DFT results

formula; symmetry; method; volume [Å³ per atom]; experiment
monoclinic titanium monoxide; -; r2SCAN+U; 11.1; volume = 10.80 Å³/atom (diffraction)
yttrium orthoaluminate; P63cm; DFT-r2SCAN; 11.7; YAlO3 (P63/mmc): volume = 12.34 Å³/atom (diffraction)
BeAl4As4Te; Imm2; DFT-r2SCAN; 22.8; -
Pt2Ge; P-3; DFT-r2SCAN; 15.6; -
ErMg8; P3m1; DFT-r2SCAN; 23.7; -
Ga2La5Si2O4Cl2; P-4m2; r2SCAN+rVV10; 20.5; -
BeIrSr2; R3m; r2SCAN+rVV10; 28.6; -
Mo2WB3; Cmcm; DFT-r2SCAN; 10.3; -